At the WC level, ScInN2 [P3m1] (-3% uniaxial strain along [1-100]) shows a calculated bandgap energy of 1.26 eV. According to rVV10, monoclinic Li2PbGeTe2SSe [Cm, monoclinic] has a calculated bandgap energy of 1.19 eV. According to mBEEF, orthorhombic Al5N2As3 [Imm2, orthorhombic] has a ΔE_f of -0.77 eV/atom. According to HSE06 hybrid DFT, monoclinic NaGaGeSe2S2 [C2, monoclinic] has a ΔE_f of -0.74 eV/atom. At the r2SCAN meta-GGA level, trigonal CaY2Te3 [P-3m1, trigonal] shows a calculated bandgap energy of 0.00 eV. At the r2SCAN meta-GGA level, AgAlSiS4 [I-4] shows a calculated bandgap energy of 2.96 eV. At the rVV10 level, tetragonal Ta6IrPd [I4/mmm, tetragonal] shows an atomic volume of 17.8 Å³ per atom. At the r2SCAN meta-GGA level, monoclinic YInF4 [C2/c, monoclinic] (using the ScInF4 cell parameters) shows a calculated direct band gap of 2.573 eV. At the PET-OMAD-S+D3(BJ) (machine-learned potential) level, Ba2CdH6 [Fm-3m] shows a modulus of rigidity (Hill average) of 25.79 GPa, an aggregate Young's modulus Y (VRH) of 63.87 GPa, an elastic stiffness constant C11 of 69.94 GPa, an elastic stiffness constant C12 of 26.08 GPa, an elastic stiffness constant C44 of 28.73 GPa and a ν_H of 0.238. In experiments on unstrained WO3 (P4/nmm), the volume is 13.83 Å³/atom (diffraction). At the HSE06 hybrid DFT level, WO3 [P4/nmm] (-1.2% biaxial strain in the (100) plane) shows an atomic volume of 13.7 Å³ per atom. According to PET-OMAD-S (machine-learned potential), Ba3SnS4 [Pmm2] has a ΔE_f of -1.68 eV/atom. According to SevenNet-0 (machine-learned potential), tetragonal MnRh2Al3 [P4/mmm, tetragonal] has a lowest zone-center optical phonon frequency (negative if imaginary) of 101.4 1/cm. At the AK13 level, monoclinic BaMnSO [P2_1/m, monoclinic] ((010) biaxial strain, ε = +1%) shows a calculated bandgap energy of 3.13 eV. At the HSE06 hybrid DFT level, Ag2Au2SnPbO4 [C2] shows a calculated bandgap energy of 1.52 eV. According to r2SCAN meta-GGA, orthorhombic Cd2ZnSeTe2 [Imm2, orthorhombic] has an electron effective mass m* of 0.10 m_0. According to DFT (PBEsol), orthorhombic Co4Al3Ge [Pmmm, orthorhombic] has a magnetization M of 0.17 μB per atom. According to PET-MAD-S 1.6 (machine-learned potential), cubic ScGaF6 [Fm-3m, cubic] has a lowest zone-center optical phonon frequency (negative if imaginary) of -56.55 1/cm. At the PET-OMAD-S+D3(BJ) (machine-learned potential) level, orthorhombic aluminum tetraoxycarbide [Cmc2_1, orthorhombic] ((001) biaxial strain, ε = +1%) shows an E_strain of 1.721 meV atom⁻¹ and a half-trace of the in-plane stress tensor (compression negative) of 2.245 GPa. According to DFT (PBEsol), rhombohedral In2Ga3P2Sb3 [R3m, rhombohedral] (remark: doubtful) has a lattice thermal conductivity κ_L along c at 300 K of 4.638 W/m-K. In the lab, unstrained C (Fd-3m) shows a volume of 5.67 Å³/atom (323 K, diffraction). According to r2SCAN meta-GGA, cubic diamond (carbon) ((110) biaxial strain, ε = -1.5%) has an atomic volume of 5.5 Å³ per atom. According to AK13, rhombohedral HfGe3Si2N8 [R3m, rhombohedral] has an electron effective mass m* of 0.45 m_0. According to DFT (PBEsol), monoclinic ordered Fe5Si0.5Ge0.5 [C2/m, monoclinic] has a ΔE_f of -0.18 eV/atom. According to rSCAN, cubic PdCuAl2 [Fm-3m, cubic] has an atomic volume of 13.6 Å³ per atom. In the lab, Mn3Sn (P63/mmc) shows a band gap of 0 eV (a metal, no gap). According to HSE06 hybrid DFT, cubic Mn3Sn [Pm-3m, cubic] (remark: not the ground state) has a calculated bandgap energy of 0.00 eV.